Simulation summary

Formula; Space group; System; experiment; Theory; Result
RbKAu2; Fm-3m; at 2 GPa; -; DFT (PBEsol); "lattice parameter along the a axis 7.671 Å; mass density 7.629 g cm⁻³; average distance from each atom to its closest neighbor 3.322 Å; minimum first-shell distance around K 3.322 Å; distance from K to its farthest first-shell neighbor 3.322 Å; relative volume variation -8.655 %"
CsCl-type TlBr; Pm-3m; -; volume 31.52 Å³/atom (diffraction); PET-MAD-S 1.6 (machine-learned potential); average volume per atom 32.2 A^3/atom